First-principles data

RbPtO6Cl (space group P312) (uniaxial strain ε = -0.5% along [0001]) was studied in r²SCAN (remark: without LO-TO splitting), where its maximum zone-center phonon frequency (no LO-TO splitting) equals 749 cm-1.
Within DFT-LDA, Sr3As2 (strontium arsenide) (space group P-3m1) is found to have a CBM effective mass of 0.39 mₑ.
ordered Mo0.75W0.25O3 (space group Cm) (at p = 4 GPa) was studied in GGA-PBEsol (remark: doubtful), where its orientationally averaged electronic relative permittivity εr,∞ equals 6.090 and its orientationally averaged refractive index in the long-wavelength limit equals 2.468.
Within GGA-PBEsol, Ba2BiNbO6 (space group C2/m) (+0.8% uniaxial strain along [001]) is found to have a lowest optical phonon frequency at Γ (imaginary shown as negative) of 63.81 cm-1, an orientationally averaged electronic relative permittivity εr,∞ of 6.072 and an orientationally averaged refractive index in the long-wavelength limit of 2.464.
Within MEAM (force field), δ-Al3Ni2 (remark: without LO-TO splitting) is found to have a maximum zone-center phonon frequency (no LO-TO splitting) of 419 cm-1.
As measured, MnSi (P213) has a saturation moment per atom of 0.2 μB (cubic B20, single crystal, SQUID magnetometry). Within HISS, B20 manganese monosilicide (space group P2_13) is found to have a net spin moment of 1.5 Bohr magnetons per atom.
Within r²SCAN+rVV10, Sn3O4 (tritin tetroxide) (space group P2_1/c) is found to have a mean atomic volume of 16 Å^3/atom.
Within MACE-MPA-0 (machine-learned potential), ordered Si0.5Sn0.5 (space group P6_3mc) (-1% biaxial strain parallel to (0001)) is found to have a mean atomic volume of 27 Å^3/atom.
Y4AsBiSb2 (space group Cmmm) (-3.6% biaxial strain parallel to (001)) was studied in MACE-MPA-0 (machine-learned potential), where its strain-induced change in total energy equals 29.25 meV/atom and its half-trace of the in-plane stress tensor (compression negative) equals -4.752 GPa.
Within HSE, Hf2ZrN (space group Cmmm) (uniaxial strain ε = +2.4% along [010]) is found to have a D(E) averaged from about 0.2 eV below to about 0.2 eV above EF of 0.316 states/eV per atom, an avg. Fermi velocity vF of 5.089 10⁵ m/s, a strain-induced change in total energy of 6.998 meV/atom and a uniaxial stress σ (positive in tension) of 5.121 GPa.
Within GGA-PBEsol, GaSbAs2 (space group R-3m) is found to have a mean atomic volume of 21 Å^3/atom.
Within Tersoff (force field), zinc-blende GaAs (space group F-43m) (+1.2% uniaxial strain along [111]) is found to have a strain-induced change in total energy of 1.009 meV/atom and a uniaxial stress σ (positive in tension) of 1.203 GPa.
In2Al2NSb3 (space group P-4m2) was studied in HSE, where its D(E) averaged from about 0.2 eV below to about 0.2 eV above EF equals 0.045 states/eV per atom, its GH equals 30.40 GPa, its Young's modulus (Voigt–Reuss–Hill average) equals 78.57 GPa, its elastic stiffness c11 equals 114.1 GPa, its elastic stiffness c12 equals 31.91 GPa and its elastic stiffness c13 equals 47.68 GPa.
Within r²SCAN+SOC, Ba2PtZn (space group Amm2) is found to have a heat of formation of -0.5 eV/atom.
Ta7Pt (space group I4/mmm) (-1.5% strain along [100], no Poisson relaxation) was studied in PET-MAD-S 1.6 (machine-learned potential), where its lowest optical phonon frequency at Γ (imaginary shown as negative) equals 99.19 cm-1.
Within MACE-MPA-0 (machine-learned potential), Hg4MgS4Se (space group R3m) is found to have a GH of 15.62 GPa, a Young's modulus (Voigt–Reuss–Hill average) of 42.24 GPa, an elastic stiffness c11 of 75.70 GPa, an elastic stiffness c12 of 37.20 GPa, an elastic stiffness c13 of 30.78 GPa and an elastic stiffness c33 of 79.45 GPa.
Nb2TaRh (space group P4/mmm) was studied in PET-OMat-S (machine-learned potential), where its elastic stiffness c44 equals 62.02 GPa and its Poisson's ratio from the Hill-averaged bulk and shear moduli equals 0.383.
TaRuIrCu (space group Pmmm) was studied in r²SCAN, where its D(E) averaged from about 0.2 eV below to about 0.2 eV above EF equals 0.887 states/eV per atom and its avg. Fermi velocity vF equals 2.818 10⁵ m/s.
Ge3SnS2Se2 (space group Cmmm) was studied in PET-MAD-S 1.6 (machine-learned potential), where its lowest optical phonon frequency at Γ (imaginary shown as negative) equals -162.0 cm-1.
Sn2Si3Ge5 (space group R3m) was studied in GGA-PBEsol (remark: without LO-TO splitting), where its maximum zone-center phonon frequency (no LO-TO splitting) equals 381 cm-1.
ZrAuIn (space group F-43m) (on the lattice of TiAuIn) was studied in MN12-SX, where its theoretical bandgap equals 1.0 eV.
Sr3Ga3Ge2SbO14 (space group P321) (-1.5% biaxial strain parallel to (0001)) was studied in r²SCAN+D3(BJ), where its low-frequency dielectric constant equals 15.
Within GGA-PBEsol, MgHfPd2 (space group Fm-3m) is found to have a heat of formation of -0.7 eV/atom.
Within DFT-LDA, CaGe2Te3 (space group Immm) is found to have a harmonic average of the effective mass of holes over crystal directions of 0.097 mₑ.
Within AM05, LiO8 (space group C2) (-1.6% biaxial strain parallel to (001)) is found to have a D(E) averaged from about 0.2 eV below to about 0.2 eV above EF of 0.266 states/eV per atom.
Within r²SCAN, LiIrO2 (space group R-3m) (remark: without LO-TO splitting) is found to have a maximum zone-center phonon frequency (no LO-TO splitting) of 510 cm-1.
Within HSE, CaLaPdAg (space group F-43m) is found to have a heat of formation of -0.6 eV/atom.
Within MACE-MPA-0 (machine-learned potential), Sr2Si3GeO10 (space group P-1) is found to have a lowest optical phonon frequency at Γ (imaginary shown as negative) of 75.50 cm-1.
Within HSE06+D3, PNO2F6 (space group Cmmm) (at p = 1.5 GPa) (remark: without LO-TO splitting) is found to have a maximum zone-center phonon frequency (no LO-TO splitting) of 2611 cm-1.
Ga3AlN2P2 (space group Amm2) was studied in GGA-PBEsol, where its mean atomic volume equals 15 Å^3/atom.
Within WC, Ba2AgGa (space group R3m) is found to have a D(E) averaged from about 0.2 eV below to about 0.2 eV above EF of 0.697 states/eV per atom.
Within GGA-PBEsol, B5N3P2 (space group Cm) is found to have a D(E) averaged from about 0.4 eV below to about 0.4 eV above EF of 0.147 states/eV per atom.